PET-MAD-S 1.6 (machine-learned potential) predicts that AuPb4 [Ccce] has an arithmetic mean of the Voigt and Reuss shear moduli of 7.51 GPa, a VRH-averaged elastic modulus E of 21.30 GPa, a VRH Poisson's ratio of 0.417, a polycrystalline longitudinal elastic wave velocity v$_l$ of 2.145 km s⁻¹, a transverse sound velocity v$_t$ of the polycrystalline aggregate of 0.808 km s⁻¹ and a Θ$_D$ (elastic) of 88.23 K. rVV10 predicts that the (100) surface of Cd2SSe [Pmn21] (8.4 Å film) has an electron affinity of 4.6 eV. PBEsol+D3(BJ) predicts that a (110)-oriented film of SiO$_2$ (film thickness ~12 Å) has an electron affinity of 3.8 eV. PBE+D4 gives a (001)-oriented surface of Hg$_3$O$_2$Cl$_2$ [P2$_1$/c, No. 14] (12.8-Å-thick slab) (remark: doubtful: it includes the strain energy of another functional's geometry) a surface energy γ of 0.5 J/m^2. PET-OMat-S (machine-learned potential) gives AlSc$_3$In$_2$N$_6$ [Cm, No. 8] a ΔE$_f$ of -1.0 eV/atom. PBEsol gives a sheet of Zn3SiGe2S9 a ΔE$_f$ of -0.4 eV/atom. PBEsol predicts that the (10-10) surface of Ni3C [R-3c] (3.9 Å film) has an electronic DOS in a window of about ±0.2 eV centered on the Fermi energy of 1.110 states/eV per atom. PBE+D3(BJ) gives antiperovskite PbSr$_3$O [Pm-3m, No. 221] an atomic volume of 28 A^3/atom. As measured, PbSr3O (Pm-3m) has a volume of 27.32 Å³/atom (diffraction). PBEsol predicts that ZnHgTe$_2$ [R3m, No. 160] has an atomic volume of 31 A^3/atom. PBEsol predicts that Bi at the Sn position (site 2 of 2) in SnC [P6$_3$mc, No. 186] (1/16 substitution) (remark: doubtful: the moment doesn't fit the electron count, so bands are partly filled on this k-mesh) has a computed energy of the lowest unoccupied state relative to the highest occupied state of 0.000 eV and a computed largest E$_g$ near the Fermi energy of 0.231 eV. PET-OMAD-S (machine-learned potential) predicts that a (10-10)-oriented surface of Mo$_2$ZrN$_3$ [P6$_3$22, No. 182] (8.7-Å-thick slab) has a surface energy γ of 2.3 J/m^2. r²SCAN+D3(BJ) gives Bi4Sb4S6TeSe5 [Pm] a ΔE$_f$ of -0.4 eV/atom. PBEsol predicts that a (010)-oriented surface of Al$_3$Ga$_2$ [Immm, No. 71] (4.1-Å-thick slab) has a surface energy γ of 0.9 J/m^2. AM05 gives a neutral O vacancy (site 2 of 4) in CdInAlO4 [R3m] (28-atom cell, from the pure elements) (remark: doubtful: it includes the strain energy of another functional's geometry) an energy of formation of 4.2 eV. LDA predicts that a neutral vacancy on the Se sublattice in LiAlSe2 [R-3m] (vs. pure elements, 28 atoms/cell) has an energy of formation of 3.4 eV. PET-OMat-S (machine-learned potential) gives a (11-20)-oriented surface of Al$_2$Co [P-3m1, No. 164] (6.9-Å-thick slab) a surface energy γ of 1.5 J/m^2. LDA predicts that the (100) surface of Ga2S3 [Imm2] (9.1 Å film) has a mean NN distance of 2.218 Å, a slab thickness d between the centres of the outermost atoms of 9.025 Å and a separation of the closest pair of atoms of 2.175 Å. PBEsol predicts that the (100) surface of TiGaSb [Fdd2] (6.6 Å film) has an electronic DOS in a window of about ±0.2 eV centered on the Fermi energy of 0.909 states/eV per atom. PBE gives Au substituting for Ag in Ca4Ag2PbBi [R-3m] (1 in 8) (remark: doubtful) an electronic DOS in a window of about ±0.4 eV centered on the Fermi energy of 0.309 states/eV per atom. PBE+D3 gives F at the O position (next to 2 Ge and 1 Si) in GeSiO$_4$ [Cmmm, No. 65] (1/16 substitution) (remark: doubtful: it includes the strain energy of another functional's geometry) a substitution energy of 2.0 eV. PBEsol predicts that the (010) surface of SnSi2 [Imm2] (12.4 Å film, hydrogen-capped) (remark: doubtful: it includes the strain energy of another functional's geometry) has a surface formation energy with respect to the bulk and H$_2$ molecules of 0.326 J/m^2. rigid-ion Morse (force field) predicts that SnGeSi$_2$O$_8$ [Pm, No. 6] has a highest phonon frequency at q = 0 for the cell used in the calculation of 968.6 cm^-1 and an alloy formation enthalpy from the Pmn21 parent compounds GeSiO$_4$ and SnSiO$_4$ of 14.86 meV per atom. LDA gives Al$_4$AgNi$_2$Ru [P4/mmm, No. 123] an electronic DOS in a window of about ±0.4 eV centered on the Fermi energy of 0.442 states/eV per atom. LDA gives a (11-20)-oriented surface of Nb$_2$C [P-3m1, No. 164] (12.5-Å-thick slab) (remark: doubtful: it includes the strain energy of another functional's geometry) a surface energy γ of 3.4 J/m^2.